DFT results

ThZnPN in P4/nmm by r2SCAN+rVV10 => ΔH_f -1.34 eV per atom
Ru3BaSi2(10-10) surface in P6/mmm by r2SCAN => surface formation energy 1.88 J m-2
MgGa2Se4 in I-42m by HSE06+D3 => calculated minimum vertical gap between the valence and conduction bands 2.28 eV, calculated density 4.73 g/cm³, formation energy ΔE_cp relative to the most competing phases 22 meV/atom; vs observed: MgGa2Se4 (defect chalcopyrite-like, tetragonal, I-4): band gap 2.96 eV (powder, 300 K, UV-Vis-NIR diffuse reflectance)
CuHf2Sb3(001) surface in P-4m2 by PBE => vacuum work function 4.53 eV
TiPb3O6 in R3 by r2SCAN => calculated minimum vertical gap between the valence and conduction bands 1.76 eV
PbFCl-type strontium fluorobromide by r2SCAN+U, at the ground state's structure => Eu²⁺ 5d level depth below the CBM (est.) 0.50 eV
GaAs doped with mercury to a concentration of 1.5×10¹⁴ cm⁻³ at a strain of +0.6% by effective-mass theory with HSE06 parameters and dopant level (remark: the next with an even envelope) => spacing to the next energy level 24.1 meV
In2YNaBr6 in P21/c by r2SCAN => E_ST(h⁺) 0.94 eV, energy of the self-trapped hole level above the valence band maximum 2.15 eV
c-boron nitride by r2SCAN => ε_elec from r2SCAN 4.43; vs observed: electronic permittivity 4.46 (zincblende, 300 K)
⅓ Br + ⅓ OCH3 + ⅓ OH on Si(111) at −1.5% strain by LDA => E_graft -0.707 eV per site, E_vac − E_VBM 4.74 eV, electron affinity energy 4.40 eV
MgPd2Be2 in I4/mmm by the learned potential PET-MAD, at its own relaxed structure and not DFT's => V_0 (MLIP-relaxed structure) 13.24 A^3/atom, ML-potential energy of formation for structures optimised with the same potential -0.347 eV per atom, MLIP energy above competing phases (MLIP-relaxed structures) 224 meV/atom
Ni3NaO6 in C2/m by r2SCAN+U => calculated VBM–CBM gap 0.87 eV
NiK2As2 in Cmcm by r2SCAN => total magnetic moment per atom 0.00 μ_B/atom
Cs5GdO4 in P21/m by r2SCAN => volume 27.3 A^3/atom
lithium bismuthate(001) surface in C2/m by r2SCAN+rVV10 => ionization potential (semilocal DFT) 7.16 eV, electron affinity (semilocal DFT) 5.72 eV
AuPd2Sc3Sm3 in P-62m by a learned potential, on a structure that the potential relaxed and DFT didn't => mean atomic volume of the structure optimised with a machine-learned potential and not with DFT 23.46 A^3/atom, energy of formation ΔE_f from a machine-learned interatomic potential at the geometry optimized with that potential rather than DFT -0.593 eV per atom, MLP-predicted formation energy with respect to competing phases for a structure relaxed by the MLP only, without DFT 40 meV/atom